Calculated properties

With r²SCAN, we obtain for Sc2AsSe in R-3m, rhombohedral a modulus of rigidity (G) of 59 GPa and a modulus of elasticity of 144 GPa.

With HSE, we obtain for ThAsH in P-6m2, hexagonal (temperature: 300) a lattice thermal conductivity along the c axis at 300 K (BTE, HSE06) of 24.15 W/(m K).

With r2SCAN, of the electrons alone, at long wavelengths, we obtain for Na12Sr2Ca(CN2)9 in P-3m1 a double refraction of 0.066 and an index of refraction of 1.690.

With r²SCAN, we obtain for ScSbTe3 in Fddd (temperature: 300) a lattice thermal conductivity along [001] at 300 K obtained by solving the BTE with r2SCAN force constants of 1.08 W/(m K).

With r²SCAN, we obtain for TaNiGe(101) in Pnma, orthorhombic (nonmagnetic calculation) a surface energy per unit area of 2.31 J/m2.

Calculations on Hf3Se4 in P6_3/mmc, hexagonal with r2SCAN+rVV10, from the optical spectrum yield an intraband plasma frequency of 3.00 eV.

Calculations on CaSi3F in P-3m1, trigonal with r²SCAN yield a calculated VBM–CBM gap of 1.13 eV.

With HSE, we obtain for BeSbAs in P4_12_12, tetragonal a calculated VBM–CBM gap of 1.55 eV.

Calculations on SrSn2Bi2(0001) in R-3m, rhombohedral with r²SCAN yield a surface energy per unit area of 0.24 J/m2.

Calculations on perovskite calcium manganese oxide in Pnma, orthorhombic with r2SCAN+U yield a bulk elastic modulus of 194 GPa. When CaMnO3 (Pnma) is measured, the bulk modulus is 195 GPa (orthorhombic perovskite, 300 K, synchrotron powder XRD in diamond anvil cell).

Calculations on Zn2Te3O8 in C2/c, monoclinic with r²SCAN yield a crystallographic density Dx of 5.54 g cm⁻³, a formation energy with respect to competing phases of -15 meV per atom and a cohesion energy of 3.78 eV per atom.

Calculations on winstanleyite (titanium tellurite) with HSE06+D3 yield a calculated smallest direct band-gap energy Eg,dir of 4.14 eV, a crystallographic density Dx of 5.82 g cm⁻³ and a formation energy with respect to competing phases of -14 meV per atom. Measurements on it find a density of 5.632 g/cm³ (winstanleyite, calculated from cell, X-ray).

With Boltzmann equation in r2SCAN, we obtain for zinc chromate(VI) (ZnCrO4) in Cmcm, orthorhombic (temperature: 300) a directionally averaged lattice contribution to the thermal conductivity at 300 K (DFT, r2SCAN) of 4.7 W/(m K), a lattice thermal conductivity along the least conductive direction at 300 K (BTE, r2SCAN) of 3.72 W/(m K), an anisotropy factor κ_lat(max)/κ_lat(min) at T = 300 K from the BTE with the r2SCAN meta-GGA of 1.68, an average phonon linewidth-to-frequency ratio at 300 K from the Boltzmann transport equation with r2SCAN of 3.04 % and an off-diagonal share of the lattice thermal conductivity at 300 K from r2SCAN Boltzmann transport of 7.56 %.

Calculations on tantalum oxide phosphate (TaO(PO4)) in Cc, monoclinic with r²SCAN yield a bulk elastic modulus of 81 GPa.

Calculations on Na3Au5S4(021) in Ccce, orthorhombic with r²SCAN yield a surface energy per unit area of 0.43 J/m2.

Calculations on Rh13Ag3In14 in P4/mmm with r2SCAN, with independent particles yield a film k at 193 nm of 1.87, a Re(ñ) of the film at 193 nm of 2.35 and a thickness for OD 3 at 193 nm of 56 nm.